{"compound": "trigonal Bi1 I1 Te1", "space_group": "P3m1, no. 156", "system": "after r2SCAN+rVV10 structural relaxation", "method": "G₀W₀@r2SCAN, plus r2SCAN's shift by spin-orbit coupling", "calculated bandgap [eV]": 0.72, "measured": "band gap 0.38 eV (trigonal layered ambient-pressure phase)"}
{"compound": "2H-WSe2", "method": "r2SCAN+rVV10, harmonic", "highest Γ-point phonon frequency including LO-TO splitting [cm^-1]": 310}
{"compound": "triclinic Cs1 Cu1 S6", "space_group": "P-1, no. 2", "method": "GGA-PBEsol", "average volume per atom [Å^3/atom]": 24.9, "measured": "volume 25.24 Å³/atom (diffraction)"}
{"compound": "α-CaSiN2", "system": "structure from r2SCAN relaxation", "method": "DD-RSH-CAM", "calculated bandgap [eV]": 5.46, "measured": "optical gap 4.16 eV (orthorhombic, powder, diffuse reflection spectrum)"}
{"compound": "monoclinic Br2 La1 S2 Sb1", "space_group": "P21/c, no. 14", "method": "r²SCAN", "average volume per atom [Å^3/atom]": 29.6, "measured": "volume 28.48 Å³/atom (diffraction)"}
{"compound": "triclinic Ag1 I3 O9 Pd1", "space_group": "P-1, no. 2", "method": "BLYP", "remark": "it relaxed far from the starting structure", "lattice parameter a [angstrom]": 7.789, "lattice parameter b [angstrom]": 9.141, "c lattice constant [angstrom]": 8.539, "unit cell angle ∠(b, c) [°]": 65.21, "angle between the a and c axes [°]": 81.16, "lattice angle γ [°]": 88.10}
{"compound": "cubic Co1 S2", "space_group": "Pa-3, no. 205", "method": "PBE+D3", "effective isotropic shear modulus μ [GPa]": 85.8, "tensile modulus (isotropic) [GPa]": 209, "effective isotropic Poisson ratio": 0.218, "elastic stiffness constant C11 [GPa]": 248, "elastic stiffness constant C12 [GPa]": 61.8, "elastic stiffness constant C13 [GPa]": 61.8}
{"compound": "α-Sn", "method": "BEEF-vdW", "elastic stiffness constant C33 [GPa]": 50.6, "elastic stiffness constant C44 [GPa]": 24.3, "elastic stiffness constant C66 [GPa]": 24.3, "measured": "C44 36.2 GPa (inelastic neutron scattering)"}
{"compound": "Cu3Mg(OH)6Cl2", "space_group": "P-3m1", "method": "PBE0", "average volume per atom [Å^3/atom]": 11.0, "measured": "volume 10.88 Å³/atom (293 K, diffraction)"}
{"compound": "tetragonal Be12 Ti1", "space_group": "I4/mmm, no. 139", "method": "DFT-LDA", "magnetization M [Bohr magnetons per atom]": 0.00}
{"compound": "rutile-type NiF2", "method": "r2SCANh", "calculated direct band gap [eV]": 5.09, "measured": "band gap 9.0 eV"}
{"compound": "monoclinic F5 Mo1", "space_group": "C2/m, no. 12", "method": "r2SCANh", "average volume per atom [Å^3/atom]": 14.7, "measured": "volume 14.65 Å³/atom (diffraction)"}